Calculated properties

With r²SCAN0, we obtain for CuCNS in P63mc a calculated width of the largest electronic gap close to E_F of 4.272 eV and a calculated HOMO-LUMO gap of 4.272 eV. As measured, it has a band gap of 3.6 eV.

Calculations on InGaSb2Se2Te4 in Pm with LDA (remark: doubtful: it includes the strain energy of another functional's geometry) yield an energy relative to the composition-weighted average of InSbSeTe2 and GaSbSeTe2 in their R3m forms of 11.22 meV/atom.

With HSE06, we obtain for a (110) surface slab of CdZnS2 (approximately 10 Å in thickness, {21-30}-oriented in the parent hexagonal frame, tellurium in place of the outermost sulfur) an ionization potential (IP) of 6.01 eV.

Calculations on TlAlPo2 in I4/mcm with PBEsol yield an E_f of -0.23 eV/atom.

Calculations on Ir5Rh in Amm2 with PBEsol yield a cell volume per atom of 14.0 Å^3/atom.

Calculations on the Mg_{i}⁰ defect in Mg2ZnGa9 in P4/mmm (vs. pure elements, 24 atoms/cell) with PBEsol (remark: doubtful) yield an E_form of 0.08 eV.

Calculations on Hf4VS8Se2 in Cm with HSE06+D3(BJ) yield a maximum spin magnetic moment on a single atom of 1.121 μ_B.

Calculations on Ca2CdI6 in P-31m with r²SCAN+D3(BJ) yield an E_f of -1.72 eV/atom.

With PBEsol, we obtain for KNa2YBr3Cl3 in P1 an E_f of -1.99 eV/atom.

With r2SCAN, we obtain for the (010) surface of V4W5 in C2/m (4.3 Å film) a D(E) averaged from about 0.2 eV below to about 0.2 eV above E_F of 1.358 states/eV per atom.

With HSE06, we obtain for a neutral V vacancy in V2W2CN3 in Fmm2 (24-atom cell, from the pure elements) (remark: doubtful: it includes the strain energy of another functional's geometry) an E_form of 4.55 eV.

With HSE06, we obtain for IrRh5Pt2Al8 in Fmmm a D(E) averaged from about 0.4 eV below to about 0.4 eV above E_F of 0.207 states/eV per atom and an energy relative to the composition-weighted average of Rh3PtAl4 and Ir3PtAl4 in their Pmmm forms of -2.745 meV/atom.

Calculations on the Mg_{Si}⁰ defect in a sheet of MgSnSi2O6 (calculated in a cell of 30 atoms) with r2SCAN yield a total spin magnetic moment of the cell of 2 μ_B and a maximum spin magnetic moment on a single atom of 0.183 μ_B.

With r²SCAN+D3(BJ), we obtain for a two-dimensional crystal of Sb2OSSe in C2/m (2-layer-thick film) an ionization potential (IP) of 5.33 eV.

With PBEsol, we obtain for Y3Zn2Si4(110) surface in C2/m (11.3 Å thick layer) a calculated band-gap energy of 0.00 eV.

With r²SCAN+D3(BJ), we obtain for the V_{F}⁰ defect (site 3 of 3) in a sheet of Sn2HfF8 (vs. pure elements, 33 atoms/cell) an E_form of 5.19 eV.